Computed values

Th3P2N2 (R-3m, No. 166) was studied in r²SCAN, where its isotropic average of the lattice thermal conductivity tensor at 300 K without isotopic disorder (phonon Boltzmann equation, r2SCAN meta-GGA) equals 12.26 W m⁻¹ K⁻¹ and its relative weight of four-phonon processes in the scattering of heat-conducting phonons at 300 K (r2SCAN Boltzmann transport) equals 5 %.
ScFeIr6 (Fm-3m, No. 225) was studied in r²SCAN, where its largest atom-resolved magnetic moment equals 3.25 μB, its magnetization equals 0.00 T, its magnitude of the spin polarization at the Fermi level equals 0.0 % and its energy gain of the FM state over the most stable alternative spin configuration equals -86 meV per magnetic atom.
Within r²SCAN, MoH2 (P63mc) is found to have a cell volume per atom of 6.9 Å^3/atom.
KHfSe2 (R-3m, No. 166) (wavelength: 633, thickness: 10) was studied in r²SCAN, where its CIELAB yellow-blue coordinate b* equals -23, its chroma equals 23, its solar absorptance α_s (flat surface) equals 63 %, its T_vis (10 nm film) equals 83 % and its hyperbolic window width ΔE equals 1.11 eV.
columbite-type MgNb2O6 was studied in r²SCAN+rVV10, where its E_form equals -3.04 eV atom⁻¹. When MgNb2O6 (Pbcn) is measured, the formation enthalpy is -2576 kJ/mol, or -2.966 eV/atom (powder, DSC heat of reaction of MgO with Nb2O5).
Rb2Zn3Te4 (C222, No. 21) was studied in r²SCAN+rVV10, where its calculated density equals 5.11 g/cc, its decomposition energy (negative if stable) equals 19 meV/atom and its cohesion energy equals 2.66 eV atom⁻¹.
Within r²SCAN, from the Fermi surface, MnPdAs (P-62m, No. 189) is found to have a mean free-carrier plasma frequency ω_pl of 3.37 eV.
Within r²SCAN, Ti6Re (R-3) is found to have an E_form of -0.09 eV atom⁻¹.
LuRh2In (Fm-3m, No. 225) was studied in r²SCAN, where its calculated density equals 11.89 g/cc, its decomposition energy (negative if stable) equals 8 meV/atom, its cohesion energy equals 5.28 eV atom⁻¹ and its electronic density of states at the Fermi level N(E_F) equals 0.22 per eV per atom.
Within rev-vdW-DF2, ZrI2 (Pmn21) is found to have a cell volume per atom of 31.8 Å^3/atom. Experimentally, it has a volume of 31.73 Å³/atom (diffraction).
PtSnSe (R3) was studied in r²SCAN, where its net magnetic moment μ equals 0.00 μ_B/atom.
Li4Ni3FeO8 (R-3m, No. 166) was studied in r²SCAN+U, harmonic, where its lowest optical phonon frequency at Γ from r2SCAN+U (negative if imaginary) equals -156 cm^-1, its highest Γ-point phonon frequency without LO-TO splitting (r2SCAN+U) equals 603 cm^-1, its minimum phonon frequency over cell-doubling q-points calculated with r2SCAN+U (negative values indicate imaginary modes) equals -198 cm^-1, its r2SCAN+U most negative phonon frequency (0 if no imaginary modes) equals -198 cm^-1 and its upper limit of the r²SCAN+U phonon spectrum equals 608 cm^-1.